Simulation summary

HfW2O8 (hafnium tungstate) [P-3m1], +1.6% biaxial strain in the (0001) plane by r2SCAN+D3(BJ) (remark: doubtful: it relaxed to a cell whose proportions differ from the given one's by over 8%) -> energy relative to the unstrained cell 2.855 meV/atom, mean in-plane stress, positive in tension 1.736 GPa
TiSn3S3Se5 [P3m1], +0.8% uniaxial strain along [1-100] by rVV10 -> lowest optical phonon at the zone centre (negative if imaginary) 15.35 cm⁻¹
CaAl2Te4 [P4/nbm], -1% biaxial strain in the (001) plane by DFT-r2SCAN -> static dielectric constant 12.5
Zr6Cr3CuIr2 [Cmmm] by DFT-r2SCAN -> density of states within about 0.4 eV of the Fermi level 0.693 states/eV per atom, spin polarisation near the Fermi level -40.18 %, largest spin moment on one atom 2.454 μB
IrNiCuAl3 [P4mm] by HSE12 -> bulk modulus 179 GPa
BaSr2Y4O9 [R3] by DFT (LDA) (remark: doubtful: it includes the strain energy of another functional's geometry) -> energy of mixing from Sr3Y4O9 and Ba3Y4O9 in the R3 structure 1.873 meV/atom
NbIr [Cmcm] by MACE-MPA-0 (machine-learned potential) -> volume 16.5 Å³ per atom; vs measured: NbIr (P4/mmm): volume 15.65 Å³/atom (diffraction)
Mg2NiCu3 [R-3m], on the lattice of Mg2IrCu3 by WC -> calculated band gap 0.00 eV
CaMg2CdO4 [Cmmm], +3% biaxial strain in the (001) plane by PBEsol+D3(BJ) -> mean electronic relative permittivity 4.148, long-wavelength refractive index (mean over directions) 2.037
Ga2Te3 (gallium(III) telluride) [Imm2] by DFT-PBEsol (remark: without LO-TO splitting) -> highest zone-center phonon 224 cm⁻¹
VPt2Se4Te2 [C2/m] by TPSS -> calculated band gap 0.00 eV
In4SbAs3 [Pm-3m] by DFT-r2SCAN -> formation energy -0.10 eV per atom
In7PAs6 [R3m], -1% uniaxial strain along [11-20] by DFT-PBEsol -> lowest optical phonon at the zone centre (negative if imaginary) 24.39 cm⁻¹
PbInFeF6 [P3m1] by DFT-r2SCAN -> lowest optical phonon at the zone centre (negative if imaginary) -39.17 cm⁻¹
CaIn2O4 (calcium indate) [P21/m] by rMS-RPBEl -> hole mass (harmonic mean over directions) 1.845 m_e
TaMn4Ru [F-43m], +1% biaxial strain in the (111) plane by DFT-r2SCAN -> volume 12.3 Å³ per atom